Computed values

Ti2NbB4 (Imm2, orthorhombic) by r²SCAN => ΔE_f -0.98 eV per atom
LiNdCu2P2 (P-3m1, trigonal) by r²SCAN => ΔE_f -0.90 eV per atom
α-RbN3 (I4/mcm, tetragonal) by r²SCAN => ΔE_f -0.18 eV per atom; vs observed: formation enthalpy = -0.2929 kJ/mol, or -0.0007589 eV/atom (thermochemical measurement)
Mn5ZnGa4 (P4/mmm, tetragonal) by r²SCAN => ΔE_f -0.20 eV per atom
Mn2V3O8 (P63mc, hexagonal) by r²SCAN => ΔE_f -2.44 eV per atom
CuCrS2 (R3m) by PBE0 => ΔE_f -0.80 eV per atom
Fe5GeB2 (I4/mcm, tetragonal) by r²SCAN => ΔE_f -0.16 eV per atom
NiRh6Ga5 (Immm, orthorhombic) by r²SCAN => ΔE_f -0.65 eV per atom
Ba3(BO3)2 (R-3c, rhombohedral) by r²SCAN => ΔE_f -3.02 eV per atom
AgZn2BO4 (I-42m) by r²SCANh => ΔE_f -1.66 eV per atom
Hf2NbFe8Al (R3m, rhombohedral) by r²SCAN => ΔE_f -0.18 eV per atom
Ba2IrO5 (Pnma, orthorhombic) by r²SCAN+rVV10 => ΔE_f -2.13 eV per atom
hexagonal GdInO3 by r²SCAN => ΔE_f -2.79 eV per atom
CaLaFeWO6 (P1) by r²SCAN+U => ΔE_f -2.76 eV per atom
ThNi2In2 (P4/nmm, tetragonal) by r²SCAN => ΔE_f -0.32 eV per atom
Ba2CdRuO6 (C2/m, monoclinic) by r²SCAN => ΔE_f -1.99 eV per atom
BaIr2In3 (Cmcm, orthorhombic) by r²SCAN+rVV10 => ΔE_f -0.40 eV per atom
spinel CuTi2S4 by r²SCAN+rVV10 => ΔE_f -1.38 eV per atom
Ir3Si (I4/mcm, tetragonal) by r²SCAN => ΔE_f -0.40 eV per atom; vs observed: formation enthalpy = -36.7 kcal/mol, or -0.398 eV/atom (298 K)
Li2Si (R-3m, rhombohedral) by r²SCAN => ΔE_f -0.23 eV per atom
Ca2Al3Si (R-3m, rhombohedral) by r²SCAN => ΔE_f -0.37 eV per atom
KLiS (P4/nmm, tetragonal) by r²SCAN+rVV10 => ΔE_f -1.44 eV per atom
Ca3Ga(BO3)3 (R-3, rhombohedral) by r²SCAN => ΔE_f -2.89 eV per atom
M23C6-type Mo2Cr21C6, without spin polarization by r²SCAN => ΔE_f 0.10 eV per atom